DFT results

Y2Lu2N3F3 (space group Pm) by DFT-PBE -> harmonic mean of the directional hole effective masses 0.913 m_e
spinel zinc gallate by DFT-PBE -> ΔE_f -1.75 eV/atom
Al2ScLaO6(100) slab (space group Imm2), 5.3 Å film by MACE-MPA-0+D3(BJ) (machine-learned potential) (remark: doubtful: the cells may differ in a second way, such as a distortion that only some of them made, so their differences needn't come from the stated change) -> specific surface energy 1.41 J m-2
TiHfSe4 (space group C2/m), nanosheet, 1 layer by DFT (LDA) -> work function 5.57 eV
WNbVTaO8(100) slab (space group Imm2), 10.0 Å film by DFT-PBEsol -> mean nearest-neighbour (NN) spacing 1.902 Å, extent of the slab's atomic coordinates along the surface normal 9.258 Å, shortest interatomic contact 1.737 Å
PbBr2 (space group Pnma), sheet, 2 layers by rev-vdW-DF2 (remark: doubtful) -> harmonic mean of the directional hole effective masses 1.311 m_e
K2NiF4-type potassium tetrafluoromanganate(II) by DFT-PBEsol -> theoretical bandgap energy 1.17 eV
PtNiFe4Co6 (space group Fmm2) by EAM (force field) -> compression modulus 166 GPa
In5GaAs3Sb3 (space group Pm), neutral As vacancy (site 1 of 3), 24-atom cell by DFT-PBEsol -> average displacement of first-nearest-neighbor atoms away from the defect site -0.209 Å, displacement d_max of the most displaced host atom 0.860 Å
Au3CuSn4 (space group P-3m1), (10-10) surface, 11.1 Å film by DFT-PBEsol -> theoretical bandgap energy 0.00 eV
hexagonal diamond Si (space group P63/mmc), (0001) surface, 15.8 Å film, hydrogen-capped by DFT-PBEsol -> VBM depth below vacuum 4.46 eV
ZnO (space group F-43m), (110) surface, 9.8 Å film by rigid-ion Morse (force field) -> specific surface energy 1.29 J m-2
A15 Mo3Al (space group Pm-3n), neutral Al vacancy, 32-atom cell by r2SCAN+rVV10 -> density of states within about 0.4 eV of the Fermi energy 0.427 states/eV per atom
SnHfSe4 (space group P2/m), nanosheet, 2 layers by DFT-PBE -> density of states within about 0.2 eV of the Fermi energy 0.222 states/eV per atom
In2SeS, neutral S monovacancy (V_S) in a sheet, 36-atom cell by HSE03 -> theoretical widest gap in the density of states around E_F 1.309 eV, theoretical highest occupied to lowest unoccupied eigenvalue gap 1.309 eV
NbSiC2 (space group R3m) by DFT-PBEsol -> ΔE_f 0.13 eV/atom
Sn3PdAu2 (space group P-3m1), Zn substituting for Pd (Zn_Pd), 25% Zn by DFT (r2SCAN) -> density of states within about 0.4 eV of the Fermi energy 0.361 states/eV per atom
zinc tin nitride(100) slab (space group Pca21), 8.9 Å film by DFT-PBE -> VBM depth below vacuum 5.00 eV
NbLi3Te3S (space group R3m) by DFT-PBEsol -> CBM effective mass 1.39 m_e
Cu3Au-type Rh3Hf(111) slab, 6.8 Å film by DFT (r2SCAN) (remark: doubtful: it includes the strain energy of another functional's geometry) -> specific surface energy 2.30 J m-2
Cu3AgO2(0001) slab (space group R-3m), 12.5 Å film by DFT-PBE -> theoretical bandgap energy 0.85 eV
BiInBa2(110) slab (space group Amm2), 7.2 Å film by revPBE (remark: doubtful: it includes the strain energy of another functional's geometry) -> specific surface energy 0.29 J m-2
nickel disilicide(111) slab (space group Fm-3m), 9.3 Å film by DFT (r2SCAN) (remark: doubtful: it includes the strain energy of another functional's geometry) -> specific surface energy 1.12 J m-2
BiSbTe3 (space group P21/m), sheet, 2 layers by HSE06@PBE -> theoretical bandgap energy 0.72 eV
La3Te2S (space group I4/mmm) by DFT (r2SCAN) -> c33 114.5 GPa, c44 17.55 GPa, ω_max(Γ) of the simulation cell 284.7 cm⁻¹, Poisson's ratio (Hill) 0.291, v_L (polycrystal) 4.016 km s⁻¹, speed of sound (shear waves, polycrystal) 2.180 km s⁻¹
Cu3Co3FeNb (space group P-4m2) by DFT-PBEsol -> density of states within about 0.4 eV of the Fermi energy 0.759 states/eV per atom, DOS spin polarization near E_F -47.44 %, max. atomic spin moment m_s 2.792 Bohr magnetons
ZrHfSe4 (space group C2/m), nanosheet, 2 layers by PBE0@PBE (remark: doubtful: the step to a band edge, which was taken from another method's bands, may not hold here) -> VBM depth below vacuum 6.23 eV
NbTaV2O8 (space group Pm) by AM05+U -> total magnetic moment per atom 0.32 μ_B/atom
ZrHfSi2, (100) slab, about 11 Å thick (on the ordered crystal's own axes) by DFT-PBE -> density of states within about 0.2 eV of the Fermi energy 0.519 states/eV per atom
NbTaTiC3 (space group I4mm) by DFT-PBE -> density of states within about 0.4 eV of the Fermi energy 0.330 states/eV per atom
AuAgS(100) slab (space group Cmcm), 8.9 Å film by DFT-PBEsol -> VBM depth below vacuum 5.46 eV
silver iodide (space group Fm-3m), S substituting for I (S_I), 6.25% S by DFT-PBEsol -> theoretical widest gap in the density of states around E_F 0.259 eV, theoretical highest occupied to lowest unoccupied eigenvalue gap 0.000 eV; vs lab value: undoped AgI (P63mc): band gap = 2.8 eV